Computed values

Crystal, Space group, Case, experimental value, Theory, Remark, Result
FeCo4Pt, "P6/mmm, No. 191", -, -, EAM (force field), -, atomic volume 11.6 Å³ per atom
VGe2, "P6222, No. 180", +2% biaxial strain in the (0001) plane, -, MACE-MPA-0 (machine-learned potential), -, atomic volume 15.1 Å³ per atom
LaTaP2, "R-3m, No. 166", -, -, AM05, -, electronic density of states near the Fermi level (within about 0.2 eV) 0.352 states/eV per atom; average electron speed at the Fermi level 4.558 10⁵ m/s; arithmetic mean of the Voigt and Reuss shear moduli 68.84 GPa; Young's modulus E in the Hill approximation 174.8 GPa; elastic constant C11 210.2 GPa; elastic constant C12 66.05 GPa
HfZrVTe6, "R3, No. 146", -, -, r²SCAN+D3(BJ), -, enthalpy of formation -0.81 eV/atom
Hf2S, "P63/mmc, No. 194", -1.6% uniaxial strain along [1-100], -, HSE12s+SOC, -, theoretical band gap 0.00 eV
Ba2LaTaO6, "R-3, No. 148", -1.5% biaxial strain in the (11-20) plane, -, AM05, "doubtful: the cells may differ in a second way, such as a distortion that only some of them made, so their differences needn't come from the stated change", theoretical smallest direct gap 3.706 eV
Sn4SiC5, "R3m, No. 160", -, -, r²SCAN+rVV10, -, electronic density of states near the Fermi level (within about 0.2 eV) 0.178 states/eV per atom
La3Ni2Ge2, "Immm, No. 71", -, -, DFT (r2SCAN), -, electronic density of states near the Fermi level (within about 0.2 eV) 0.760 states/eV per atom
Y3RuGa3Ge2, "P-62m, No. 189", -, -, DFT (PBEsol), -, elastic constant C33 187.5 GPa; elastic constant C44 85.68 GPa; Poisson's ratio (Voigt–Reuss–Hill average) 0.236; v_L (polycrystal) 5.065 km/s; isotropic aggregate V_S 2.978 km/s; Debye temperature Θ_D from the average sound velocity 367.3 K
CoRh3Bi4P4, "P1, No. 1", -, -, PBEsol+DMFT, -, theoretical band gap 0.00 eV
Fe5In, "Cmmm, No. 65", -, -, BEEF-vdW, -, magnetic moment 1.97 Bohr magnetons per atom
Fe14CoNi, I4/mmm, +2% biaxial strain in the (001) plane, -, DFT (r2SCAN), -, electronic density of states near the Fermi level (within about 0.4 eV) 0.545 states/eV per atom; DOS spin polarization near E_F -45.30 %; largest single-site spin moment (m_max) 2.742 μ_B
NiAgAl4, "P4/mmm, No. 123", -, -, DFT (r2SCAN), -, enthalpy of formation -0.26 eV/atom
C3H6N8O6, "P-1, No. 2", -, "volume 10.13 Å³/atom (298 K, diffraction)", rVV10, -, atomic volume 9.8 Å³ per atom
MgTaPtAu, "I-4m2, No. 119", -, -, PET-OMat-S (machine-learned potential), -, atomic volume 17.0 Å³ per atom
Hg2SiTe4, P1, -, -, PET-MAD-S 1.6 (machine-learned potential), -, bulk elastic modulus 19 GPa
HfIr8, I4/mmm, -, -, MACE-MPA-0 (machine-learned potential), -, enthalpy of formation -0.27 eV/atom
C10H12N4O5Te, "P1, No. 1", -, -, HSE06+D3, -, atomic volume 9.6 Å³ per atom
HfSn3TeS7, Pm, -, -, MS-PBEl, -, electronic density of states near the Fermi level (within about 0.4 eV) 0.109 states/eV per atom
BaSr2Ti3O9, P4/mmm, +2% biaxial strain in the (100) plane, -, DFT (PBEsol), -, frequency of the lowest Γ-point optical mode (negative values denote imaginary frequencies) -218.4 cm⁻¹; ε_∞ (isotropic average) 6.561; direction-averaged n(0) 2.561
Fe7Sn, "I4/mmm, No. 139", -, -, SCAN+rVV10, -, electronic density of states near the Fermi level (within about 0.2 eV) 0.524 states/eV per atom; DOS spin polarization near E_F -29.53 %; largest single-site spin moment (m_max) 2.592 μ_B
Ta3Cr2, "I4/mmm, No. 139", -, -, DFT (PBEsol), -, electronic density of states near the Fermi level (within about 0.2 eV) 1.124 states/eV per atom
Mn3FeB3C, "Pm, No. 6", +1.6% biaxial strain in the (001) plane, -, TASK, -, magnetic moment 1.20 Bohr magnetons per atom
AuPF6, "Fm-3m, No. 225", -, -, DFT (PBEsol), -, atomic volume 17.6 Å³ per atom
TaNbS4, R3m, -, -, DFT (LDA), -, atomic volume 17.6 Å³ per atom
L12 PtNi3, -, -, "saturation moment per atom 0.415 μB (Cu3Au type, 0 K, ordered state)", MVS, -, magnetic moment 0.73 Bohr magnetons per atom
alpha-Zn2V2O7, C2/c, -, Zn2V2O7 (C2/m): volume 12.71 Å³/atom (diffraction), hybrid DFT (HSE06), -, atomic volume 13.5 Å³ per atom
TaWC2, Imm2, -, -, DFT (r2SCAN), -, electronic density of states near the Fermi level (within about 0.2 eV) 0.609 states/eV per atom; arithmetic mean of the Voigt and Reuss shear moduli 209.2 GPa; Young's modulus E in the Hill approximation 523.1 GPa; Poisson's ratio (Voigt–Reuss–Hill average) 0.250; v_L (polycrystal) 6.520 km/s; isotropic aggregate V_S 3.764 km/s
Al2STe2, Imm2, -, -, mBEEF, -, effective mass of electrons 0.38 m_0
C6Br4O6Ru2, "C2/m, No. 12", +3.6% shear strain between [100] and [010], -, HSE06+D3, -, theoretical band gap 3.55 eV
C8H8OSe2, "P-1, No. 2", -, -, rVV10, -, direction-averaged hole mass m_h (harmonic mean) 2.274 m_0
Be4ZnSe5, "I-4m2, No. 119", -, -, mBJ, -, direction-averaged hole mass m_h (harmonic mean) 0.516 m_0